evGW0@PBEsol predicts that SbSeCl (C2/m, no. 12) has a calculated minimum direct energy gap of 2.231 eV.
hybrid DFT (HSE06) gives Ga2AlP2N (I-4m2, no. 119) a calculated minimum direct energy gap of 1.528 eV.
mBJ gives half-Heusler TiIrAs (F-43m) (at 2 GPa) a calculated minimum direct energy gap of 1.469 eV.
HSE12s gives RaAuSeF (P4/nmm, no. 129) a calculated minimum direct energy gap of 1.142 eV and a harmonic mean of the directional hole effective masses of 0.534 m₀.
HSE06+D3(BJ) predicts that ZrPtSSe3 (P3m1, no. 156) (+2.25% biaxial strain in (0001), no Poisson relaxation) has a calculated minimum direct energy gap of 0.938 eV, a strain energy Es of 13.13 meV per atom and a mean in-plane stress (negative in compression) of 4.184 GPa.
hybrid DFT (HSE06) gives Mg5SSe4 (Immm, no. 71) a calculated minimum direct energy gap of 2.701 eV and a harmonic mean of the directional hole effective masses of 0.558 m₀.
evGW0@r2SCAN gives MgHg3Te4 (P-43m, no. 215) a calculated minimum direct energy gap of 0.696 eV.
When GaP (P63mc) is measured, the band gap is 2.19 eV (nanostructure, film, 10 K, photoluminescence excitation). hybrid DFT (HSE06) predicts that wurtzite gallium phosphide has a calculated minimum direct energy gap of 2.217 eV.
B3PW91 predicts that Ca2SSe (P4/mmm) (on the lattice of Sr2SSe) has a calculated minimum direct energy gap of 3.907 eV.
When GaAl2N3 (alloy, P63mc) is measured, the band gap is 4.87 eV (film, optical transmittance and reflectance). hybrid DFT (HSE06) predicts that GaAl2N3 (I-4m2, no. 119) ([001] axis strained by -4.5%, remaining dimensions unchanged) has a calculated minimum direct energy gap of 4.974 eV.
DD-r2SCANH gives Y2CN2O2 (P63/mmc) (+0.75% uniaxial strain along [0001]) a calculated minimum direct energy gap of 6.225 eV.
optB88-vdW predicts that In2Al3PAs4 (I-4m2, no. 119) (at 8 GPa) has a calculated minimum direct energy gap of 1.276 eV.
hybrid DFT (HSE06) gives ScSbO4 (Cmmm, no. 65) ([010] axis strained by +1.6%, remaining dimensions unchanged) a calculated minimum direct energy gap of 3.362 eV.
r2SCAN+D3(BJ)-ATM gives silver tetrafluoroborate (AgBF4) (Cmcm, no. 63) a calculated minimum direct energy gap of 3.789 eV.
hybrid DFT (HSE06) gives MgZnSi2P4 (I-4, no. 82) (at the lattice parameters of CdZnSi2P4) a calculated minimum direct energy gap of 2.101 eV.
GW (G₀W₀@r2SCAN) predicts that Ag2S3Mo3O16 (C2) has a calculated minimum direct energy gap of 4.182 eV.
mTASK gives Ga3AlP2As2 (P3m1, no. 156) a calculated minimum direct energy gap of 2.043 eV.
SOGGA11 predicts that CaPbSeO6 (P312, no. 149) has a calculated minimum direct energy gap of 2.564 eV.
N12 gives Ba2AuO2Cl (R-3m) (+2% biaxial strain in the (11-20) plane, other dimensions held) a calculated minimum direct energy gap of 2.563 eV.
PBE0 predicts that CsKRb2Mg4P4 (I4mm, no. 107) has a calculated minimum direct energy gap of 2.984 eV.
optB86b-vdW predicts that NaSr2AcTe2Se2 (P2/m, no. 10) (uniaxial strain ∥ [010]: +1%) has a calculated minimum direct energy gap of 1.344 eV.
DFT (LDA) gives Al3PAsSb (Cm, no. 8) a calculated minimum direct energy gap of 0.840 eV.
SOGGA predicts that RbCsPtF6 (P312) has a calculated minimum direct energy gap of 2.578 eV.
hybrid DFT (HSE06) gives Cd2GeO4 (C2/m) a calculated minimum direct energy gap of 1.988 eV.